Calculated properties

scheelite-type calcium tungsten oxide, Sn substituting for Ca (Sn_Ca), 12.5% Sn; HSE; calculated maximum gap around the Fermi energy 4.171 eV; calculated E_LUMO − E_HOMO 4.171 eV
Rb2NaMnO4 (P21/m); DD-RSH-CAM; calculated maximum gap around the Fermi energy 6.023 eV; calculated E_LUMO − E_HOMO 6.023 eV; largest local spin magnetic moment μ_spin 2.316 μ_B
ecandrewsite (zinc metatitanate), As substituting for Ti (As_Ti), 1 in 8; EV93; calculated maximum gap around the Fermi energy 2.166 eV; calculated E_LUMO − E_HOMO 0.283 eV; vs measured: undoped ZnTiO3 (R-3): band gap 3.1 eV
Li2FeBr4 (Cmmm, orthorhombic); HSE (remark: doubtful: two programs disagree under PBEsol); calculated maximum gap around the Fermi energy 3.352 eV
Hf2TiSSe5 (P3m1, trigonal), neutral vacant Hf site (Vac_Hf) (next to 3 S and 3 Se), 36-atom cell; HSE12s+SOC (remark: doubtful: the cells may differ in a second way, such as a distortion that only some of them made, so their differences needn't come from the stated change); calculated maximum gap around the Fermi energy 0.576 eV; calculated E_LUMO − E_HOMO 0.576 eV
CdHgSTe (I212121, orthorhombic), Bi substituting for Hg (Bi_Hg), 1 in 8; HSE; calculated maximum gap around the Fermi energy 0.817 eV; calculated E_LUMO − E_HOMO 0.000 eV
Ge2SiN4 (I41/amd); HSE; calculated maximum gap around the Fermi energy 3.022 eV; calculated E_LUMO − E_HOMO 3.022 eV
MgC2 (P42/mnm), Ru substituting for Mg, 12.5% Ru; DD-r2SCANH; calculated maximum gap around the Fermi energy 4.071 eV; calculated E_LUMO − E_HOMO 4.071 eV
Ga7PAs4Sb2 (Imm2), Si substituting for As (site 4 of 4), 1 in 8; r²SCAN; calculated maximum gap around the Fermi energy 0.587 eV; calculated E_LUMO − E_HOMO 0.000 eV
MoO3 (molybdenum(VI) oxide) (P1, triclinic); r²SCAN; calculated maximum gap around the Fermi energy 1.889 eV; calculated E_LUMO − E_HOMO 1.889 eV; vs measured: MoO3 (orthorhombic, Pnma): band gap 3.03 eV (powder, UV-vis diffuse reflectance)
bromellite (beryllia), Ru substituting for Be (Ru_Be), 25% Ru; GGA-PBEsol; calculated maximum gap around the Fermi energy 0.671 eV; calculated E_LUMO − E_HOMO 0.000 eV; vs measured: undoped BeO (wurtzite, P63mc): band gap 10.6 eV
Hg3Zn3Se2Te4 (Cm, monoclinic); HSE; calculated maximum gap around the Fermi energy 0.649 eV; calculated E_LUMO − E_HOMO 0.649 eV
orthorhombic magnesium silicon nitride; r2SCAN0; calculated maximum gap around the Fermi energy 6.795 eV; calculated E_LUMO − E_HOMO 6.795 eV; vs measured: band gap 5.6 eV (X-ray emission and absorption)
Mg2Zr3O8 (C2/m, monoclinic), vanadium substituting for Zr (site 2 of 2), 1 in 6; HSE (remark: doubtful); calculated maximum gap around the Fermi energy 2.943 eV
ScAuOSe (P21), neutral Sc vacancy (site 2 of 2), 32-atom cell; HSE (remark: doubtful); calculated maximum gap around the Fermi energy 0.261 eV; total magnetic moment per cell 0.000 μ_B; largest local spin magnetic moment μ_spin 0.000 μ_B
Rb2KCu3As2 (R-3m), neutral Cu vacancy, 32-atom cell; r2SCAN+D3(BJ)-ATM; calculated maximum gap around the Fermi energy 0.854 eV; calculated E_LUMO − E_HOMO 0.000 eV